Simulation summary

Task: estimate the DFT (LDA) result for Al5P2As3 in No. 160.
Answer: volume 22 Å³ per atom

Q: What does DFT-PBEsol give for hcp Mg in P63/mmc (+3% biaxial strain in the (10-10) plane)?
A: The volume is 23 Å³ per atom.
In experiments on unstrained Mg (P63/mmc), the volume is 23.79 Å³/atom (diffraction).

Q: What does r2SCAN+D4 give for Al5P3As2 in R3m?
A: The volume is 21 Å³ per atom.

Task: estimate the PET-OMat-S (machine-learned potential) result for Ni3Sn in No. 225.
Answer: volume 13 Å³ per atom
When Ni3Sn (Fm-3m) is measured, the volume is 13.37 Å³/atom (diffraction).